First-principles data

Within GAM, Sn8S4SeTe3 (C2/m) (-1% uniaxial strain along [001]) is found to have a volume of 31 Å³/atom.
ReCoGe (P-62m) (on the lattice of MnCoGe) was studied in PBEsol, where its elastic constant C44 equals 150.8 GPa and its largest spin moment on one atom equals 0.223 μB.
Within PET-MAD-S 1.6 (machine-learned potential), Cd3Se5TeZn3 (P3m1, trigonal) (+0.8% biaxial strain in the (0001) plane) is found to have an energy relative to the unstrained cell of 0.976 meV/atom and a mean in-plane stress, positive in tension of 0.724 GPa.
Cu3Li (Pm-3m, cubic) (on the lattice of AuCu3) was studied in WC, where its Poisson's ratio (Hill average) equals 0.296, its longitudinal speed of sound in a polycrystal equals 3.795 km/s, its transverse speed of sound in a polycrystal equals 2.043 km/s and its elastic Debye temperature equals 289.6 K.
C18H12P4 (P-1, triclinic) (at 2 GPa) was studied in rVV10, where its volume equals 11 Å³/atom.
Within EV93, BaMg3O6Sr2 (C2, monoclinic) is found to have a calculated band gap of 3.8 eV.
Within HSE06, BiCa2CdP (Cmc21, orthorhombic) is found to have a longest distance from Cd to its first shell of neighbours of 2.862 Å.
As4MoNb2Ta (Pmm2, orthorhombic) was studied in PET-OMAD-S (machine-learned potential), where its volume equals 17 Å³/atom.
AsS3Sb3 (R-3m, rhombohedral) (+0.75% biaxial strain in the (0001) plane) was studied in r²SCAN+D3(BJ), where its lattice constant a equals 3.948 Å, its lattice constant c equals 78.10 Å, its density equals 5.070 g/cm³, its mean distance to the nearest neighbour equals 2.707 Å, its shortest distance from Sb to its first shell of neighbours equals 2.664 Å and its longest distance from Sb to its first shell of neighbours equals 2.895 Å.
Within GLLB-SC, BeCdHgSe3 (P3m1, trigonal) (+1% biaxial strain in the (0001) plane, other dimensions held) is found to have a hole mass (harmonic mean over directions) of 0.222 m_e.
O4WZn (P2/c, monoclinic) (-1% biaxial strain in the (010) plane) was studied in GAM, where its mean electron effective mass equals 1.34 m_e.
Within rigid-ion Morse (force field), CaMgO2 (Pmmn, orthorhombic) is found to have a volume of 12 Å³/atom.
Within HSE06, CoNi3 (P63/mmc, hexagonal) (-1.2% biaxial strain in the (0001) plane) is found to have a calculated band gap of 0.0 eV.
Within PBEsol, CSi2Sn9 (P3m1, trigonal) (-2.4% uniaxial strain along [1-100], other dimensions held) is found to have a density of states within about 0.4 eV of the Fermi level of 0.236 states/eV per atom, an energy relative to the unstrained cell of 3.892 meV/atom and a uniaxial stress, positive in tension of -1.892 GPa.
Within rev-vdW-DF2, Ge3O8Sn5 (P4mm, tetragonal) (+1.5% biaxial strain in the (001) plane, other dimensions held) (remark: doubtful) is found to have a mean electron effective mass of 0.30 m_e.
PoZr (P63/mmc, hexagonal) was studied in N12, where its calculated band gap equals 0.0 eV.
Within PBEsol, Al5Ni6Sn (Cmmm, orthorhombic) is found to have a density of states within about 0.4 eV of the Fermi level of 0.402 states/eV per atom, a shear modulus (Hill average) of 64.96 GPa, a Young's modulus (Hill average) of 172.6 GPa, a Poisson's ratio (Hill average) of 0.329, a longitudinal speed of sound in a polycrystal of 6.116 km/s and a transverse speed of sound in a polycrystal of 3.089 km/s.
Within PBEsol, ScAu4Sn (F-43m) is found to have a formation energy of -0.3 eV/atom.
Within PBEsol+D3(BJ), boron subarsenide (AsB6) (+1.5% shear strain between [0001] and [11-20]) is found to have a calculated smallest direct gap of 2.524 eV. Experimentally, AsB6 (R-3m) has a smallest direct gap of 3.46 eV (film, room-temperature spectroscopic ellipsometry).
Al5As7Ga3P (Pm, monoclinic) (+1.6% uniaxial strain along [001]) was studied in GFN1-xTB (tight binding), where its energy relative to the unstrained cell equals 1.659 meV/atom and its uniaxial stress, positive in tension equals 1.479 GPa.
Within r2SCAN, BiCrTe2 (R-3m, rhombohedral) (at 1.5 GPa) is found to have a net magnetic moment of 0.0 μB/atom.
Within mTASK, Bi3SbSeTe5 (R3m) (at 1 GPa) is found to have a calculated band gap of 0.8 eV.
Within PBEsol, Rb3AgNa2Li2Te4 (Fmm2) is found to have a formation energy of -0.8 eV/atom.
Within PET-OMAD-S (machine-learned potential), BeMg4Se5 (I-4, tetragonal) is found to have a lowest optical phonon at the zone centre (negative if imaginary) of 81.80 cm⁻¹.